crystal	space group	case	lab value	theory	remark	result
GdSnN	P4/nmm, tetragonal	under an applied pressure of 0.5 GPa	-	r2SCAN	-	wavenumber of the lowest-lying optical phonon at the Brillouin zone centre (negative if imaginary) 29.55 cm-1
HfTaZn	Ima2, orthorhombic	-	-	rev-vdW-DF2	-	DOS within ~0.2 eV of E_F 0.786 states/eV per atom
HgZn₂Se₃	Imm2, orthorhombic	-	-	PBEsol	-	K_0 60 GPa
FeRuSi₂	P4/mmm, tetragonal	-	-	LDA	-	cell volume per atom 11 Å3/atom
Lu2BiAsO8	C2	+1.2% biaxial strain in the (001) plane	-	PBEsol	doubtful: the cells may differ in a second way, such as a distortion that only some of them made, so their differences needn't come from the stated change	calculated E_g 1.3 eV
Mg₅CdTeS₂Se₃	Pmm2, orthorhombic	-	-	PBEsol	-	K_0 66 GPa
infinite-layer SrCuO₂	P4/mmm, tetragonal	biaxially strained by +0.8% in the (001) plane	-	PBEsol	-	DOS within ~0.2 eV of E_F 0.183 states/eV per atom; Fermi-surface average of v_F 6.630 10⁵ m/s; E_strain 1.718 meV per atom; ⟨σ_∥⟩ (tension positive) 2.841 GPa
Cs2PbF6	P-3m1	-	-	vdW-DF3-opt2	-	m_e* 0.98 m₀
HfCuAl	P4/nmm, tetragonal	-	-	r2SCAN	-	DOS within ~0.2 eV of E_F 0.612 states/eV per atom; free-carrier plasma energy averaged over all directions 4.395 eV; unscreened plasma energy in the basal plane 4.946 eV; c-axis unscreened plasma energy 3.003 eV; orientation-averaged ρλ product 13.28 10⁻¹⁶ Ω m²; ρ_0λ within the basal plane 10.66 10⁻¹⁶ Ω m²
Ba₅Bi₂OS	P4/mmm, tetragonal	-	-	AK13	-	direction-averaged optical dielectric constant 6.926; isotropically averaged refractive index n(λ → ∞) 2.632
NbNi₄Al₅	P4/mmm, tetragonal	-	-	r2SCAN	-	ΔH_f -0.6 eV atom⁻¹
NaGdSe₂	R3̄m, rhombohedral	biaxially strained by -0.8% in the (0001) plane	-	r2SCAN	-	wavenumber of the lowest-lying optical phonon at the Brillouin zone centre (negative if imaginary) 109.5 cm-1
NiAs-type BaO	P6₃/mmc, hexagonal	-	BaO (Fm-3m): highest zone-centre phonon = 146 cm⁻¹ (infrared TO mode)	PBEsol	without LO-TO splitting	top zone-centre optical mode 427 cm-1
TiRh₃	Pm3̄m, cubic	+1.5% strain applied along the [111] axis	-	PET-MAD-S 1.6 (machine-learned potential)	-	wavenumber of the lowest-lying optical phonon at the Brillouin zone centre (negative if imaginary) 160.4 cm-1
KRhSe₂	R3m, rhombohedral	biaxially strained by +1.5% in the (0001) plane	-	HSE12	-	cell volume per atom 23 Å3/atom
Pb₃SnTe₄	R3̄m, rhombohedral	-	Sn0.25Pb0.75Te (alloy, Fm-3m): highest zone-centre phonon = 35.7 cm⁻¹ (film, 300 K, infrared reflectivity)	MACE-MPA-0 (machine-learned potential)	without LO-TO splitting	top zone-centre optical mode 144 cm-1
Hg₂AsI₂	P1̄, triclinic	under an applied pressure of 4 GPa	-	M05	-	calculated E_g 2.4 eV
BeZn3SeTe2S	Pmm2	-	-	r2SCAN	-	m_e* 0.20 m₀
CsNO₂	Amm2, orthorhombic	-	CsNO2 (Pm-3m): formation enthalpy = -369.45 kJ/mol (298.15 K)	PBEsol	-	ΔH_f -1.0 eV atom⁻¹
GeSiC	P3m1	-2% uniaxial strain along [0001]	-	HSE06	-	DOS within ~0.2 eV of E_F 0.138 states/eV per atom; applied uniaxial stress (σ > 0 for tension) -6.650 GPa
TaZn₂Sb	I4̄m2, tetragonal	-	-	r2SCAN	-	cell volume per atom 17 Å3/atom
NaMoTl₂F₆	Fm3̄m, cubic	biaxially strained by +2% in the (111) plane	-	HSE06	-	calculated E_g 2.7 eV
Li2AcInSe3S	Cm	-	-	PBEsol	-	ΔH_f -1.3 eV atom⁻¹
NbMoCo₆	P4/mmm, tetragonal	-	-	LDA	-	DOS within ~0.2 eV of E_F 1.178 states/eV per atom; spin polarization near the Fermi level -12.00 %; largest atomic spin magnetic moment 0.853 μ_B
VFe₃	Pm3̄m, cubic	-0.5% strain applied along the [111] axis	-	PBEsol	doubtful; without LO-TO splitting	top zone-centre optical mode 333 cm-1
Heusler MnRh₂Sn	Fm3̄m, cubic	-	-	optPBE-vdW	-	wavenumber of the lowest-lying optical phonon at the Brillouin zone centre (negative if imaginary) 150.5 cm-1
KSrNb₂O₆	P4/mmm, tetragonal	-	-	OFR2	-	cell volume per atom 13 Å3/atom
Rb₂TiF₄Cl₂	C2/m, monoclinic	-	-	HSE06	doubtful	directionally averaged hole effective mass (harmonic mean) 5.433 m₀
Ta₃VC₄	Pm3̄m, cubic	-	-	HSE06	-	K_0 346 GPa
Ga2AlP3	I-4m2	+1% biaxial strain in the (001) plane	-	GFN1-xTB (tight binding)	-	E_strain 1.392 meV per atom; ⟨σ_∥⟩ (tension positive) 1.012 GPa
SrBaBr2	R-3m	-	-	PBEsol	-	wavenumber of the lowest-lying optical phonon at the Brillouin zone centre (negative if imaginary) 25.59 cm-1
CdZn₃Se₄	P4̄m2, tetragonal	-	-	Stillinger-Weber (force field)	without LO-TO splitting	top zone-centre optical mode 329 cm-1